{"compound": "(11-20) ZnHgTe2 surface", "space_group": "R3m, No. 160", "system": "11.3 Å thin film", "method": "PBE", "CBM depth below vacuum [eV]": 4.25}
{"compound": "AuGaTe2", "space_group": "P3m1", "method": "LDA", "formation enthalpy [eV atom⁻¹]": -0.11}
{"compound": "InGa2As2Sb", "space_group": "P3m1", "system": "(11-20) surface, 6.4 Å film", "method": "LDA", "CBM depth below vacuum [eV]": 4.82}
{"compound": "(11-20) Co2AsI surface", "space_group": "P-6m2, No. 187", "system": "9.0 Å thin film", "method": "BLYP", "E_vac − EF [eV]": 4.09}
{"compound": "tetragonal SrHfO3", "space_group": "I4/mcm", "method": "HSE06", "calculated largest energy gap near the Fermi level [eV]": 5.693, "calculated HOMO-LUMO gap [eV]": 5.693, "observed": "SrHfO3 (cubic perovskite, Pm-3m): band gap = 6.1 eV"}
{"compound": "Ti2NBr", "space_group": "P-6m2, No. 187", "system": "oxygen replacing nitrogen, biaxially strained by -1% in the ordered crystal's own (0001) plane, 1 out of 9", "method": "PBEsol", "cell length a [Å]": 3.035, "c lattice constant [Å]": 6.497, "mean distance between the dopant and its 6 nearest neighbours [Å]": 2.207, "lattice volume change on a per-atom basis [%]": 0.083}
{"compound": "BiSbSeTe2", "space_group": "Pm, No. 6", "system": "isolated sheet, 2L", "method": "r²SCAN+D3(BJ)", "remark": "doubtful", "hole effective mass mh* harmonically averaged over directions [m₀]": 1.873}
{"compound": "(11-20) GaAlP2 surface", "space_group": "P3m1, No. 156", "system": "7.8 Å thin film", "method": "SCAN", "IP [eV]": 5.99}
{"compound": "HfSnS2Se2", "space_group": "C2, No. 5", "method": "PET-OMat-S (machine-learned potential)", "mean atomic volume [Å3/atom]": 32.9}
{"compound": "(110) NaCl-type SrTe surface", "system": "18.7 Å thin film", "method": "PBEsol", "calculated energy gap [eV]": 1.38, "observed": "bulk SrTe (Fm-3m): smallest direct gap = 3.6 eV (optical spectroscopy)"}
{"compound": "(0001) Ge surface", "space_group": "P6_3/mmc, No. 194", "system": "5.0 Å thin film", "method": "r²SCAN+SOC", "remark": "doubtful: it includes the strain energy of another functional's geometry", "E_surf [J/m²]": 0.17, "observed": "Ge (Fd-3m): surface energy = 1.06 J/m² ({111} implied)"}
{"compound": "MgZn2O3", "space_group": "P3m1, No. 156", "system": "neutral oxygen vacancy (next to 4 Zn), biaxially strained by +0.75% in the (0001) plane ({111} in cubic notation), cell of 24 atoms, elemental reference states", "method": "PBE", "defect formation enthalpy ΔHf [eV]": 3.80}
{"compound": "(11-20) WC-type NbN surface", "system": "8.9 Å thin film", "method": "LDA", "electronic DOS in a window of about ±0.2 eV centered on the Fermi energy [states/eV per atom]": 0.576}
{"compound": "CaMoO4", "space_group": "I4_1/amd, No. 141", "method": "PBE", "me* [m₀]": 1.23}
{"compound": "Ga2BAl3N6", "space_group": "P31m, No. 157", "method": "PET-MAD-S 1.6 (machine-learned potential)", "incompressibility [GPa]": 207}
{"compound": "(10-10) ZrTa2C3 surface", "space_group": "P-3m1, No. 164", "system": "5.5 Å thin film", "method": "PBEsol", "calculated energy gap [eV]": 0.00}
{"compound": "(10-10) CoSe surface", "space_group": "P6_3/mmc, No. 194", "system": "6.2 Å thin film", "method": "PBEsol", "average nearest-neighbor distance [Å]": 2.353, "film thickness t from the outermost nuclear positions [Å]": 4.966, "smallest interatomic separation [Å]": 2.326}
{"compound": "(010) Sc2AlInN4 surface", "space_group": "Cm, No. 8", "system": "4.7 Å thin film", "method": "PBEsol", "average nearest-neighbor distance [Å]": 1.991, "film thickness t from the outermost nuclear positions [Å]": 3.582, "smallest interatomic separation [Å]": 1.837}
{"compound": "(110) B2 CoGa surface", "system": "6.1 Å thin film", "method": "PBEsol", "E_vac − EF [eV]": 4.89}
{"compound": "TiSn2S4Se2", "space_group": "Cm, No. 8", "method": "PBE+D3(BJ)", "mean interlayer spacing ⟨d⟩ [Å]": 5.807}
{"compound": "Mn3Se2Te", "space_group": "P-3m1, No. 164", "system": "bismuth replacing tellurium, 1 out of 6", "method": "LDA", "remark": "doubtful", "total spin magnetic moment of the cell [μ_B]": 0.106, "maximum local spin moment [μ_B]": 4.413}
{"compound": "Re2Ni4GaAl", "space_group": "C2/m", "system": "(100) surface, 10.6 Å film", "method": "r2SCAN", "E_vac − EF [eV]": 4.79}
{"compound": "(10-10) AuZnGa surface", "space_group": "P-62m, No. 189", "system": "12.5 Å thin film", "method": "PBEsol", "electronic DOS in a window of about ±0.2 eV centered on the Fermi energy [states/eV per atom]": 0.366}
{"compound": "GeTiO3", "space_group": "R-3", "method": "HSE06", "calculated smallest direct gap [eV]": 2.341}
{"compound": "(11-20) CdHgSTe surface", "space_group": "P3m1, No. 156", "system": "8.7 Å thin film", "method": "PBEsol", "calculated smallest direct gap [eV]": 1.245}
{"compound": "NaLiB2O4", "space_group": "Pc, No. 7", "method": "SevenNet-l3i5 (machine-learned potential)", "VRH shear modulus G [GPa]": 23.05, "E_Hill [GPa]": 56.98, "highest phonon frequency at q = 0 for the cell used in the calculation [cm⁻¹]": 1441, "νH": 0.236, "longitudinal sound velocity vl (polycrystalline) [km/s]": 5.593, "shear sound speed (polycrystalline) [km/s]": 3.288}
{"compound": "CdI2-type SnSe2", "system": "isolated sheet, 2L", "method": "PBE+D3", "CBM depth below vacuum [eV]": 5.29, "observed": "SnSe2 (P-3m1): electron affinity = 5.18 eV (n-type)"}
{"compound": "Na2WO4", "space_group": "Fd-3m", "system": "Nb substituting for W, 1 in 4", "method": "vdW-DF", "total spin magnetic moment of the cell [μ_B]": 1, "maximum local spin moment [μ_B]": 0.232}
{"compound": "NaNO2", "space_group": "Imm2", "system": "(010) surface, 5.5 Å film", "method": "PBE", "CBM depth below vacuum [eV]": 3.80}
{"compound": "alpha-KH2N", "method": "r2SCAN", "formation enthalpy [eV atom⁻¹]": -0.42, "observed": "formation enthalpy = -129 kJ/mol (298 K)"}
{"compound": "(010) Al3AsSb2 surface", "space_group": "Imm2, No. 44", "system": "6.3 Å thin film", "method": "LDA", "E_surf [J/m²]": 0.77}
{"compound": "HfPtSi", "space_group": "F-43m, No. 216", "method": "PBEsol", "calculated largest energy gap near the Fermi level [eV]": 1.330, "calculated HOMO-LUMO gap [eV]": 1.330}